Computed values

NbBi (I41md) by PET-MAD-S 1.6 (machine-learned potential) (remark: without LO-TO splitting) → top zone-centre optical mode 224 1/cm
ZrTaSiGe (Pmm2), at 4 GPa by DFT-PBE → average volume per atom 17.0 A^3/atom
orthorhombic RuTaO₄ (Cmmm) by DFT-PBEsol → ΔHf -1.98 eV per atom
W3Nb2 (C2/m) by DFT-PBE → electronic DOS in a window of about ±0.2 eV centered on the Fermi energy 0.481 states/eV per atom
rocksalt MgSe by HSEsol → theoretical lowest direct bandgap 3.538 eV [experiment: MgSe (zincblende, F-43m): band gap 4.0 eV]
tetragonal WSi₂ by optB88-vdW (remark: without LO-TO splitting) → top zone-centre optical mode 425 1/cm [experiment: WSi2 (I4/mmm): highest zone-centre phonon 450 cm⁻¹ (film, Raman scattering)]
orthorhombic Cu₆SnGe (Pmm2) by DFT-PBE (remark: doubtful: it includes the strain energy of another functional's geometry) → ΔHf 0.02 eV per atom
tetragonal ZrNbN₂ (P4/mmm) by DFT-PBE → electronic DOS in a window of about ±0.2 eV centered on the Fermi energy 0.464 states/eV per atom